Q: What does r²SCAN give for a Sn_Mg center (12-fold site) in monoclinic magnesium heptaboride (MgB7) (space group C2/m) (substituted fraction x = 1/8)?
A: The substitution energy is 6.09 eV.

Q: What does HSE06 give for orthorhombic intermetallic LaCo2Ga5(100) (space group Immm) (6.0 Å slab) (remark: doubtful: it includes the strain energy of another functional's geometry)?
A: The surface energy is 1.40 J/m².

Task: estimate the HSE06 result for monoclinic HgCu2SiSeTe3(010) (space group Cm) (4.3 Å slab) (remark: doubtful: the cells may differ in a second way, such as a distortion that only some of them made, so their differences needn't come from the stated change).
Answer: electron affinity 3.91 eV

Task: estimate the r²SCAN result for tetragonal intermetallic Rh2AgAu3Zn6 (space group I4mm).
Answer: bulk modulus 140 GPa

Experimentally, LaCuS2 (P21/c) has a volume of 20.70 Å³/atom (diffraction).
Task: estimate the r²SCAN result for orthorhombic lanthanum copper sulfide (LaCuS2) (space group Pnma).
Answer: volume 23.4 Å³ per atom

Q: What does MS1 give for tetragonal intermetallic MgZr2Sn(100) (space group I4/mmm) (8.6 Å slab)?
A: The density of states within about 0.2 eV of the Fermi level is 0.874 states/eV per atom.

Task: estimate the HISS result for NbW5Mo4 (space group P4/mmm) (remark: doubtful).
Answer: density of states within about 0.2 eV of the Fermi level 0.326 states/eV per atom

Task: estimate the r²SCAN result for a neutral H interstitial in Rb2MnF5 (space group P4/mmm) (32-atom cell).
Answer: largest shift of a host atom 0.580 Å

Task: estimate the r²SCAN result for monoclinic PdPtTe2Se2 (space group P21/c).
Answer: shortest distance between two atoms 2.574 Å

Task: estimate the MACE-MPA-0 (machine-learned potential) result for Os substituting for Fe in FePd5Au2 (space group I4/mmm) (1 in 4).
Answer: substitution energy 1.86 eV

Task: estimate the PBEsol result for orthorhombic intermetallic ZrIrCu(100) (space group Cmcm) (6.3 Å slab).
Answer: work function 4.51 eV

Q: What does HSE06 give for a neutral Hg-on-Cd antisite in CdHgZn2S4 (space group I-4) (32-atom cell)?
A: The calculated widest gap near the Fermi level is 1.965 eV and the calculated gap between filled and empty levels is 1.965 eV.

Task: estimate the LDA result for tetragonal intermetallic BaYBi(100) (space group I4/mmm) (4.9 Å slab).
Answer: calculated band gap 0.00 eV

Task: estimate the r²SCAN result for monoclinic Mn2ScYCSi2(010) (space group Cm) (3.7 Å slab).
Answer: density of states within about 0.2 eV of the Fermi level 0.459 states/eV per atom, spin polarisation near the Fermi level -30.80 % and largest spin moment on one atom 3.057 μB

Q: What does HSEsol give for a Se_O center in rhombohedral strontium nickel lead oxide (Sr3NiPbO6) (space group R-3c) (substituted fraction x = 1/24)?
A: The calculated widest gap near the Fermi level is 1.810 eV, the calculated gap between filled and empty levels is 1.810 eV, the net spin moment of the cell is 8 μB and the largest spin moment on one atom is 1.696 μB.

Task: estimate the r²SCAN result for monoclinic TlCsTeSe2(010) (space group C2/m) (5.4 Å slab).
Answer: mean distance to the nearest neighbour 2.853 Å, distance between the film's outermost nuclei 3.571 Å and shortest distance between two atoms 2.533 Å

As measured, undoped AgGaS2 (chalcopyrite, I-42d) has a band gap of 2.76 eV.
Task: estimate the DD-r2SCANH result for a Bi_Ag center in chalcopyrite silver gallium sulfide (space group I-42d) (substituted fraction x = 1/8).
Answer: calculated widest gap near the Fermi level 1.328 eV and calculated gap between filled and empty levels 0.908 eV

Q: What does vdW-DF-cx give for the (001) surface of tetragonal titanium tantalum antimonide (TiTaSb) (space group I4/mmm) (21.4 Å slab)?
A: The work function is 3.36 eV.

Task: estimate the SevenNet-l3i5 (machine-learned potential) result for a neutral v_Sn center (site 1 of 2) in beta-SnLi (space group I41/amd) (supercell of 24 atoms, under lithium-rich conditions).
Answer: formation energy -0.03 eV

Q: What does PBEsol give for monoclinic Ga2InAl5P2As6 (space group Cm)?
A: The volume is 22.8 Å³ per atom.

Q: What does r²SCAN give for cubic lithium lutetium nickel germanide (LiLuNiGe) (space group F-43m)?
A: The lattice constant a is 6.167 Å.

Task: estimate the PET-OMat-S (machine-learned potential) result for Sr3Ca2Al5Sn (space group P-6m2).
Answer: bulk modulus 35 GPa

Task: estimate the r2SCANh result for LaAsS (space group Pnma) (remark: doubtful: the k-points may have missed a band edge, or a crossing of bands).
Answer: calculated widest gap near the Fermi level 0.251 eV and calculated gap between filled and empty levels 0.251 eV

Q: What does r2SCAN+D3(BJ) give for orthorhombic Al4GaPAs4(010) (space group Imm2) (10.0 Å slab)?
A: The ionization energy is 5.59 eV.

Task: estimate the MACE-MPA-0 (machine-learned potential) result for a Lu_Nd center in tetragonal intermetallic NdGa6 (space group P4/nbm) (substituted fraction x = 1/4).
Answer: substitution energy 0.62 eV

Task: estimate the LDA result for the (100) surface of SrMgSn (space group Pnma) (16.2 Å film) (remark: doubtful: it includes the strain energy of another functional's geometry).
Answer: surface energy 1.02 J/m²

Q: What does PET-MAD-S 1.6+D3(BJ) (machine-learned potential) give for monoclinic Mg3S2Se(010) (space group Cc) (18.3 Å slab)?
A: The surface energy is 0.75 J/m².

Task: estimate the vdW-DF-cx result for a neutral S-on-Bi antisite in SrBiBS4 (space group P-1) (28-atom cell, from the pure elements) (remark: doubtful: it includes the strain energy of another functional's geometry).
Answer: formation energy 1.76 eV

Q: What does PBEsol give for tetragonal intermetallic PtAu4Cu5 (space group P4/mmm) (remark: without LO-TO splitting)?
A: The highest zone-center phonon is 223 cm⁻¹.

Q: What does PBEsol give for orthorhombic intermetallic ZrAuGa (space group Pnma)?
A: The density of states within about 0.4 eV of the Fermi level is 0.391 states/eV per atom, the shear modulus (Hill average) is 73.61 GPa, the Young's modulus (Hill average) is 189.5 GPa, the Poisson's ratio (Hill average) is 0.287, the longitudinal speed of sound in a polycrystal is 4.681 km/s and the transverse speed of sound in a polycrystal is 2.558 km/s.

Task: estimate the LDA result for cubic intermetallic TiCu2Al (space group Fm-3m).
Answer: density of states within about 0.4 eV of the Fermi level 0.472 states/eV per atom

Task: estimate the r2SCAN+SOC result for a Si_In center in tetragonal gold indium germanide (Au5InGe) (space group P4/mmm) (substituted fraction x = 1/4).
Answer: density of states within about 0.4 eV of the Fermi level 0.304 states/eV per atom